DFT results

Q: What does DFT-PBEsol give for Ga6AsP3Sb2 (P1)?
A: The average volume per atom is 23.0 Å³/atom.

Q: What does DFT-PBEsol give for YInGeMoS8 (I-4m2)?
A: The average volume per atom is 23.9 Å³/atom.

Task: estimate the MACE-MPA-0 (machine-learned potential) result for SnGeSi4O12 (C2).
Answer: average volume per atom 12.0 Å³/atom

Task: estimate the SevenNet-l3i5 (machine-learned potential) result for Ti4SnGeO12 (C222).
Answer: average volume per atom 20.3 Å³/atom

Q: What does DFT-PBE give for Ti4CN (C2/m)?
A: The average volume per atom is 13.1 Å³/atom.

Task: estimate the MACE-MPA-0 (machine-learned potential) result for SrCa3Mg8 (P3m1).
Answer: average volume per atom 29.1 Å³/atom

Task: estimate the PBE+D3(BJ) result for TiVSe2Te2 (Pm).
Answer: average volume per atom 22.2 Å³/atom

Q: What does DFT (LDA) give for AlP (C2/m)?
A: The average volume per atom is 20.5 Å³/atom.

Q: What does DFT-PBEsol give for Ba2SrSc2S6 (I4mm)?
A: The average volume per atom is 26.4 Å³/atom.

Q: What does GFN1-xTB (tight binding) give for ZrSi3C4 (P3m1)?
A: The average volume per atom is 12.7 Å³/atom.

Q: What does DFT (LDA) give for In2GaAlSb3As (Pmm2)?
A: The average volume per atom is 29.4 Å³/atom.

Task: estimate the SevenNet-0 (machine-learned potential) result for 2H-Ge.
Answer: average volume per atom 23.8 Å³/atom
When Ge (Fd-3m) is measured, the volume is 22.63 Å³/atom (298 K, diffraction).

Task: estimate the GFN1-xTB (tight binding) result for SnSi5 (I-4m2).
Answer: average volume per atom 23.4 Å³/atom

Q: What does PET-OMAD-S (machine-learned potential) give for Sn (P63/mmc)?
A: The average volume per atom is 34.8 Å³/atom.
Experimentally, Sn (I41/amd) has a volume of 27.06 Å³/atom (298 K, diffraction).

Q: What does DFT-PBE give for CoNi2Cu (P4mm)?
A: The average volume per atom is 11.1 Å³/atom.

Task: estimate the PET-OMat-S+D3(BJ) (machine-learned potential) result for rock-salt LiBr (Fm-3m).
Answer: average volume per atom 19.4 Å³/atom
Measurements on it find a volume of 20.81 Å³/atom (diffraction).

Task: estimate the DFT-PBEsol result for SnSiO4 (C2221).
Answer: average volume per atom 16.2 Å³/atom

Task: estimate the DFT-r2SCAN result for ScInGa2O6 (R3).
Answer: average volume per atom 10.8 Å³/atom

Q: What does PBEsol+U give for GeSiO4 (C2221)?
A: The average volume per atom is 13.3 Å³/atom.

Q: What does GFN1-xTB (tight binding) give for ZrSe2 (P21/c)?
A: The average volume per atom is 23.3 Å³/atom.

Task: estimate the PBE+D4 result for CuSe (F-43m).
Answer: average volume per atom 20.3 Å³/atom
In experiments on CuSe (P63/mmc), the volume is 19.31 Å³/atom (diffraction).

Q: What does DFT-PBEsol give for Al5InGa2N8 (Cm)?
A: The average volume per atom is 11.3 Å³/atom.

Task: estimate the DFT-PBE result for Pt6GeSi5 (Pm).
Answer: average volume per atom 15.1 Å³/atom

Task: estimate the MACE-MPA-0 (machine-learned potential) result for ZrGe2 (P21/m).
Answer: average volume per atom 18.2 Å³/atom
In the lab, ZrGe2 (Cmcm) shows a volume of 17.78 Å³/atom (diffraction).

Q: What does PET-OMAD-S (machine-learned potential) give for Ag4Al3In (P-6m2)?
A: The average volume per atom is 17.0 Å³/atom.

Q: What does DFT-PBEsol give for Al3GaPAs2Sb (Cm)?
A: The average volume per atom is 23.6 Å³/atom.

Q: What does DFT-PBE give for MgCdZn2O4 (P3m1)?
A: The average volume per atom is 13.3 Å³/atom.

Task: estimate the spline MEAM (force field) result for omega-Ti.
Answer: average volume per atom 17.2 Å³/atom
Measurements on Ti (P63/mmc) find a volume of 17.66 Å³/atom (diffraction).

Task: estimate the SevenNet-0 (machine-learned potential) result for CoNi2PdGe2Si2 (Pm).
Answer: average volume per atom 13.5 Å³/atom

Task: estimate the DFT-PBEsol result for Hf2MoWFe8 (P3m1) (remark: doubtful).
Answer: average volume per atom 12.4 Å³/atom

Q: What does DFT-PBEsol give for L12 AlNi3?
A: The average volume per atom is 10.9 Å³/atom.

Q: What does AM05 give for 1T-PtTe2?
A: The average volume per atom is 24.8 Å³/atom.
In experiments on PtTe2 (P-3m1), the volume is 24.43 Å³/atom (diffraction).